DFT results

DFT (PBE) predicts that the (100) face of ordered W0.5Mo0.5N in No. 58 (7.4-Å-thick slab) has a work function φ of 4.6 eV.

DFT (r2SCAN) gives the Sn_{Si} defect in C54-TiSi2 (+2.4% (001) epitaxial strain, dopant fraction 1/24) a DOS near EF (about ±0.4 eV) of 0.346 states/eV per atom.

DFT (PBEsol) predicts that the (110) surface of zinc-blende BP in F-43m (6.4 Å film) has a CBM depth below vacuum of 5.2 eV.

PBE+D3(BJ) predicts that Bi3Sb3SeS2Te6 in No. 8 has a mean separation ⟨d⟩ between selenium and its 6 closest neighbors of 3.006 angstrom and a mean separation ⟨d⟩ between sulfur and its 6 closest neighbors of 2.962 angstrom.

DFT (r2SCAN) gives the Zn_{Al} defect in AlBN2 in No. 115 (site fraction 1/8) (remark: doubtful) a net spin magnetisation per cell of 1 μ_B.

PBE+D4 predicts that the (110) surface of zinc-blende GaP in F-43m (3.8 Å film) has an ionization potential of 5.6 eV. Measurements on the (110) surface of GaP (F-43m) find an ionisation energy of 5.95 eV ((110) face).

DFT (PBEsol) gives a (110)-oriented film of TaC (ca. 8 Å thick, outermost tantalum exchanged for niobium) a work function φ of 3.9 eV.

HSEsol predicts that the (110) face of zinc-blende AlSb (13.1-Å-thick slab) has an ionization potential of 5.3 eV. Experimentally, the (110) surface of AlSb (F-43m) has an ionisation energy of 5.22 eV (single crystal, (110) face, 2e+17 carriers per cm³, 300 K, p-type, photoemission threshold).

DFT (r2SCAN) gives the V_{Ti}^{×} defect in ε-TiH2 (+1.6% biaxial strain in the (001) plane, 24-atom supercell) (remark: doubtful: the average over energy may be far from the value at the Fermi level itself, and can even change the other way) a DOS near EF (about ±0.4 eV) of 0.289 states/eV per atom.

DFT (PBE) predicts that the Al_{Ti} defect (site 2 of 2) in TiSiO4 in No. 3 (site fraction 1/6) has a net spin magnetisation per cell of 1 μ_B and a maximum site-projected spin moment of 0.113 μ_B.

PBE+D3 predicts that the O_{i}^{×} defect in ordered Sn0.75Si0.25C in No. 215 (32-atom supercell, referenced to the pure elements) (remark: doubtful: it includes the strain energy of another functional's geometry) has a formation energy E_f of -0.9 eV.

DFT-LDA gives a neutral Zr vacancy (4-fold site) in Zr3N4 in I41/amd (28-atom cell) (remark: doubtful: the moment doesn't fit the electron count, so bands are partly filled on this k-mesh) a computed largest energy gap near the Fermi level of 0.528 eV and a computed occupied-unoccupied gap of 0.000 eV. When undoped Zr3N4 (cubic (c-Zr3N4), I-43d) is measured, the band gap is 1.6 eV.

PET-OMAD-S (machine-learned potential) predicts that the (11-20) face of WC-type NbN (8.8-Å-thick slab) has a surface energy per unit area of 2.8 J/m^2.

HSE06@PBE predicts that ordered Al0.5Ga0.5As in No. 115 has a computed smallest direct gap of 1.575 eV.

DFT-LDA gives the (100) face of ordered SnSe0.5Te0.5 in No. 12 (14.2-Å-thick slab) a surface energy per unit area of 0.4 J/m^2.

DFT (PBEsol) predicts that ordered Rb0.5K0.5Bi2 in No. 119 has a density of 7.490 g/cm³, an average distance from each atom to its closest neighbor of 3.485 angstrom, a mean separation ⟨d⟩ between potassium and its 16 closest neighbors of 3.975 angstrom and a mean separation ⟨d⟩ between rubidium and its 16 closest neighbors of 3.975 angstrom.